Simulation summary

[DFT-PBEsol] SrGaGeH (P3m1, no. 156): volume = 18.8 Å³/atom
[PET-OMat-S (machine-learned potential)] ScCo₃P₂ (P6/mmm, no. 191): volume = 12.5 Å³/atom
[DFT-PBE] Ag₇In₃ (C2, no. 5): volume = 19.4 Å³/atom
[DFT-PBEsol] Cs₂RbF₃ (I4/mmm, no. 139): volume = 25.0 Å³/atom
[DFT-PBEsol] Rb2N2O3Se2S (Pm): volume = 23.8 Å³/atom
[PET-OMAD-S (machine-learned potential)] Ag3SBr (Fmm2): volume = 21.4 Å³/atom
[PET-MAD-S 1.6 (machine-learned potential)] Ba₂Hf₂N₃F₃ (P4̄m2, no. 115): volume = 15.5 Å³/atom
[DFT-PBEsol] Lu₂InGaSe₆ (P6̄m2, no. 187): volume = 26.3 Å³/atom
[DFT-PBE] MnFe₂Si (R3̄m, no. 166) (remark: doubtful): volume = 10.9 Å³/atom; vs expt.: MnFe2Si (Fm-3m): volume 10.92 Å³/atom (diffraction)
[DFT-PBE] HfSe2 (P21/c), +1% biaxial strain in the (100) plane: volume = 24.0 Å³/atom
[SevenNet-0 (machine-learned potential)] NaLiP2F12 (R-3m): volume = 13.8 Å³/atom
[PET-MAD-S 1.6 (machine-learned potential)] HfNbCN (R3m, no. 160), -1.5% uniaxial strain along [0001]: volume = 11.5 Å³/atom
[DFT-PBEsol] ErNbC2 (R-3m): volume = 12.5 Å³/atom
[SevenNet-l3i5+D3(BJ) (machine-learned potential)] CdS (P63/mmc): volume = 20.2 Å³/atom; vs expt.: CdS (F-43m): volume 24.81 Å³/atom (diffraction)
[DFT-PBEsol] ZnAl (Fd3̄m, no. 227): volume = 15.9 Å³/atom
[Buckingham (force field)] TiO2 (Pnma), +1% biaxial strain in the (010) plane (remark: doubtful: it relaxed to a cell whose proportions differ from the given one's by over 8%): volume = 17.5 Å³/atom; vs expt.: unstrained TiO2 (P42/mnm): volume 10.39 Å³/atom (300 K, diffraction)
[RPBE] SiC (Cm, no. 8): volume = 10.8 Å³/atom; vs expt.: SiC (R3m): volume 10.33 Å³/atom (diffraction)
[PET-OMat-S (machine-learned potential)] Pb₅SnSe₆ (P2/m, no. 10), +1.6% biaxial strain in the (010) plane: volume = 30.3 Å³/atom
[SevenNet-l3i5 (machine-learned potential)] Fe₅Mo₃ (Im3̄m, no. 229): volume = 12.6 Å³/atom
[DFT-r2SCAN] Pb2SSe (P4/mmm), +2.4% biaxial strain in the (110) plane: volume = 29.3 Å³/atom
[DFT-r2SCAN] Zn₃SeTe₂ (P3m1, no. 156), -1% biaxial strain in the (0001) plane: volume = 26.2 Å³/atom
[DFT-PBEsol] BaSrHf₂O₆ (P4/mmm, no. 123): volume = 14.0 Å³/atom
[DFT-PBEsol] In3Ag5O4 (C2/m), at 6 GPa: volume = 17.0 Å³/atom
[DFT (LDA)] SnGeTe₂ (Pm, no. 6): volume = 28.7 Å³/atom
[DFT-PBE] Cs₅AgTe₃ (P6̄2m, no. 189): volume = 56.7 Å³/atom
[DFT-r2SCAN] Ag₂Cu₂PF (P4mm, no. 99), at 20 GPa: volume = 12.6 Å³/atom
[EAM (force field)] Ta2WMo2 (I4mm), -0.75% biaxial strain in the (001) plane: volume = 16.4 Å³/atom
[SevenNet-0 (machine-learned potential)] TaNb3C2N2 (C2/m), +3% biaxial strain in the (100) plane: volume = 11.5 Å³/atom
[MACE-MPA-0 (machine-learned potential)] w-BN: volume = 5.9 Å³/atom; vs expt.: BN (F-43m): volume 5.91 Å³/atom (diffraction)
[DFT-PBEsol] Ni₂AuIn₃ (Cccm, no. 66): volume = 18.6 Å³/atom
[DFT-PBE] Lu₂VCrO₆ (P4/mmm, no. 123): volume = 11.0 Å³/atom
[DFT (LDA)] BiSbS2I2 (Pmn21), +1% uniaxial strain along [100]: volume = 28.0 Å³/atom